Simulation summary

rev-vdW-DF2 predicts that As6Ga7P (space group R3m, rhombohedral) has a computed band gap of 0.4 eV.

r2SCAN gives BeHg3S4 (space group P-43m, cubic) (at p = 1 GPa) an onset of strong absorption (10 per μm) of 2.375 eV, a reflectance at 589 nm of 26.23 %, a refractive index at 589 nm of 3.055, an extinction coefficient at 589 nm of 0.348, a refractive index at 193 nm of 2.311 and an extinction coefficient at 193 nm of 1.506.

r2SCAN+D3(BJ) predicts that C10H24Cu2N4O8 (space group P-1) (at 1 GPa) (remark: not the ground state; doubtful: two programs disagree under rVV10) has a hole mass (harmonic mean over directions) of 3.008 m_e and a largest spin moment on one atom of 0.640 μB.

HSE06 predicts that Ag3Ta5 (space group Cmm2, orthorhombic) has a volume of 18 Å³ per atom.

MS-B86bl gives Cd3Ga3Ge2Pt (space group P-62m, hexagonal) (remark: doubtful) a density of states within about 0.2 eV of the Fermi level of 0.434 states/eV per atom.

MACE-MPA-0 (machine-learned potential) predicts that B2PbSe6Sr (space group R-3, rhombohedral) has an energy of formation of -0.4 eV per atom.

r2SCAN gives F6LiPtRb (space group P312, trigonal) (remark: doubtful) a hole mass (harmonic mean over directions) of 7.009 m_e.

PET-OMat-S (machine-learned potential) gives Ir3MnSc2 (space group P-3m1, trigonal) a lowest optical phonon at the zone centre (negative if imaginary) of 111.5 cm⁻¹.

SevenNet-l3i5 (machine-learned potential) predicts that N5Ta2V3 (space group P-6m2, hexagonal) has a volume of 10 Å³ per atom.

LDA gives BiInPd4Sb2 (space group P1, triclinic) (remark: doubtful: it includes the strain energy of another functional's geometry) an energy of formation of -0.4 eV per atom.

PBEsol gives Cd4S2SeTe (space group P3m1, trigonal) (-2% [0001] uniaxial strain) a volume of 27 Å³ per atom.

OFR2 predicts that F6PbRbRh (space group F-43m, cubic) (at p = 6 GPa) has a computed band gap of 2.2 eV.

PBEsol+DMFT gives Se8Sn3V (space group P-3m1, trigonal) ((0001) in-plane biaxial strain of -2.25%, no out-of-plane cell relaxation) a largest lasting moment of a d shell in the paramagnet of 1.288 μB, a largest instantaneous moment of a d shell of 2.107 μB and a mass enhancement of the quasiparticles of 2.076.

PBEsol gives AgCu2Hf3S8 (space group R-3m, rhombohedral) a lowest optical phonon at the zone centre (negative if imaginary) of 43.62 cm⁻¹.

r2SCAN predicts that Cd3SSe2 (space group P3m1, trigonal) (+1.2% [0001] uniaxial strain) has an energy relative to the unstrained cell of 0.674 meV/atom and a uniaxial stress, positive in tension of 0.738 GPa.

HSE06 predicts that cubic ScPb2TaO6 (space group Fm-3m) has a volume of 13 Å³ per atom.

HSEsol gives TaCo4Au (space group F-43m) (no spin) a density of states within about 0.2 eV of the Fermi level of 1.007 states/eV per atom.

PBEsol gives Fe2CoNi (space group P4/mmm) (-1.5% biaxial strain in the (110) plane) a strain normal to the (110) plane of 1.098 %.

PBEsol gives TiW8 (space group I4/mmm, tetragonal) a volume of 16 Å³ per atom.

PBEsol predicts that CoPdPt6Ge4 (space group Pm) has a computed band gap of 0.0 eV.

MACE-MPA-0 (machine-learned potential) predicts that Co2NiPd6 (space group Fmmm, orthorhombic) ((001) biaxial strain, ε = +0.75%) has an energy relative to the unstrained cell of 0.965 meV/atom and a mean in-plane stress, positive in tension of 1.434 GPa.

PBEsol predicts that Lu2S3 (space group Pnma) (+2% uniaxial strain along [001]) has a computed band gap of 0.5 eV. In experiments on unstrained Lu2S3 (R-3c), the band gap is 3.44 eV (295 K, optical absorption edge).

RS-DDH predicts that urea phase IV (CH4N2O) (at p = 1 GPa) has a computed band gap of 9.0 eV.

PBEsol+D3(BJ) predicts that CuO4SnZn2 (space group P2/m, monoclinic) has a density of states within about 0.2 eV of the Fermi level of 0.162 states/eV per atom.